With PBE, we obtain for AlB2-type B2Mn a lattice parameter along the a axis of 2.999 angstrom and a unit cell dimension c of 2.949 angstrom. As measured, it has a = 3.006, c = 3.037 Å (powder X-ray diffraction).

With PBEsol, we obtain for Fe substituting for Pd in PtPdSi2 in P21/m (under -3% of biaxial strain in the (010) plane (on the ordered crystal's own axes), 1 in 8) a N(E) within ~0.4 eV of EF of 0.236 states/eV per atom.

With PET-MAD-S 1.6 (machine-learned potential), we obtain for the (10-10) surface of La2Sn in P63/mmc (14.7 Å film) a surface energy of 0.97 J m-2.

Calculations on the (10-10) surface of wurtzite GaAs in P63mc (6.9 Å film) with GLLB-SC yield a computed band gap of 1.89 eV. As measured, bulk GaAs (cubic, F-43m) has a band gap of 1.4 eV (298 K).

Calculations on the (10-10) face of hexagonal GaN (8.4 Å thick film) with HSE06@PBE yield an ionization potential (IP) of 6.51 eV. When GaN (P63mc) is measured, the ionisation energy is 7.5 eV (p-type; sum of electron affinity and band gap).

With PBE, we obtain for a neutral H interstitial in Ni3Si in Pm-3m (Si-rich case, periodic cell with 32 atoms) a formation energy E_f of -0.11 eV.

Calculations on a neutral O vacancy (site 3 of 3) in ZnSiO3 in C2/m (30-atom cell) with PBE0 yield a computed widest gap in the density of states around EF of 5.402 eV and a computed electronic gap between occupied and empty levels of 5.402 eV.

Calculations on Ga2InN6Sc3 in C2/m with PBE (remark: doubtful: the gap is so narrow that the bands may be crossed or inverted) yield a computed band gap of 0.02 eV.